K4ZnBi2 (C2221): calculated and measured properties

Volume
- calculated, DFT-r2SCAN: 41 Å³/atom
- calculated, WC: 39.45 Å³/atom
- calculated, r2SCAN+rVV10: 39.82 Å³/atom
- calculated, DFT-PBEsol: 39.64 Å³/atom
- calculated, PET-OMat-S (machine-learned potential): 42.89 Å³/atom
- lab: 40.82 Å³/atom (293 K, diffraction)